Calculated properties

| compound | symmetry | case | method | remark | result | expt. |
|---|---|---|---|---|---|---|
| antifluorite Li$_2$Se | - | - | PBEsol+D3 | - | calculated minimum direct energy gap 3.257 eV | - |
| NaGeI3 | R3m | - | HSE06@PBE | - | calculated minimum direct energy gap 1.455 eV | - |
| CdNi3O4 | Pm-3m | +1% uniaxial strain along [111], other dimensions held | PBEsol | doubtful | mean density of states in a window of roughly ±0.2 eV centred on E$_F$ 0.847 states/eV per atom; spin polarisation of the electronic states near the Fermi level -12.68 %; maximum local spin moment 0.405 Bohr magnetons; energy relative to the unstrained structure 0.613 meV/atom | - |
| Zr$_3$Zn intermetallic | Pmm2 | - | PBEsol | - | ΔE$_f$ -0.03 eV per atom | - |
| cubic BAs | F$\bar{4}$3m | - | HSE06@PBE | - | calculated minimum direct energy gap 4.098 eV | smallest direct gap 4.12 eV (298 K, ellipsometry) |
| Sr4As2O | I4/mmm | - | WC | - | CBM effective mass 0.25 m_0 | - |
| hafnium silicide HfSi | Cmmm | in the TiSi lattice | LDA | - | calculated energy band gap 0.00 eV | - |
| Cd$_4$Mn$_2$S$_3$Se$_3$ | P3m1 | in the Cd$_4$Zn$_2$S$_3$Se$_3$ lattice | revTPSS | doubtful: the run may have ended in a false, metastable or unconverged electronic or spin state | total magnetic moment per atom 0.50 μB/atom | - |
| tin magnesium oxide SnMgO$_2$ | - | freestanding sheet, uniaxial ε = +3% along the shortest lattice translation | PBE+D3 | - | energy relative to the unstrained structure 3.099 meV/atom; σ$_{2D}$ (uniaxial, tensile positive) 0.859 N/m | - |
| ErCoIn$_4$ intermetallic | Pmma | - | PBE | - | ΔE$_f$ -0.17 eV per atom | - |
| Ag2PbO2 | C2/c | -3% biaxial strain in the (001) plane | r2SCAN | doubtful | harmonic mean of the directional hole effective masses 1.043 m_0 | - |
| cesium bismuth vanadium oxide Cs$_2$BiVO$_4$ | C2 | - | r2SCAN | - | calculated energy band gap 0.61 eV | - |
| copper indium chloride CuInCl$_4$ | R$\bar{3}$m | - | PET-OMat-S+D3(BJ) (machine-learned potential) | - | ΔE$_f$ -0.89 eV per atom | - |
| yttrium nickel silicide YNi$_2$Si$_2$ | I4/mmm | ε_[100] = +0.8%, uniaxial | PBEsol | - | atomic volume 14.6 Å3/atom | unstrained YNi2Si2 (I4/mmm): volume 14.97 Å³/atom (diffraction) |
| NiAl$_2$ intermetallic | Fm$\bar{3}$m | - | EAM (force field) | - | atomic volume 17.0 Å3/atom | - |
| GaSBr | Pmmn | - | r2SCAN | doubtful: it includes the strain energy of another functional's geometry | ΔE$_f$ -0.80 eV per atom | - |
| GeTi$_3$O$_8$ | P312 | ε_[0001] = -1.5%, uniaxial | r2SCAN | doubtful | harmonic mean of the directional hole effective masses 2.609 m_0 | - |
| Sn$_4$CGe$_3$ | Amm2 | - | MACE-MPA-0 (machine-learned potential) | - | atomic volume 25.8 Å3/atom | - |
| hafnium oxide HfO$_2$ | Pca2$_1$ | - | LDA | - | CBM effective mass 1.83 m_0 | - |
| VN | P63/mmc | -2% biaxial strain in the (0001) plane | r2SCAN | - | mean density of states in a window of roughly ±0.2 eV centred on E$_F$ 0.386 states/eV per atom; ⟨v$_F$⟩ 2.939 10⁵ m/s; energy relative to the unstrained structure 14.94 meV/atom; mean in-plane stress σ$_∥$ (positive = tensile) -14.48 GPa | - |
| Y$_2$SiGeO$_7$ | Cm | ε_[010] = -1%, uniaxial | MACE-MPA-0 (machine-learned potential) | - | atomic volume 13.9 Å3/atom | - |
| Ru | - | biaxially strained by +2% in the (0001) plane | GFN1-xTB (tight binding) | - | atomic volume 14.5 Å3/atom | unstrained Ru (P63/mmc): volume 13.55 Å³/atom (diffraction) |
| tantalum tungsten carbide Ta$_2$WC$_3$ | C2/m | ε_[010] = -1.2%, uniaxial | PBEsol | - | calculated energy band gap 0.00 eV | - |
| gallium aluminum nitride Ga$_2$AlN$_3$ | P3m1 | ε_[0001] = +2.4%, uniaxial | PBEsol | - | lattice constant a 3.140 Å; lattice constant c 7.904 Å; mass density 5.129 g/cm³; nearest-neighbor distance averaged over all atoms 1.930 Å; minimum first-shell distance around Ga 1.943 Å; d$_{max}$ from Ga to its first coordination shell 1.987 Å | - |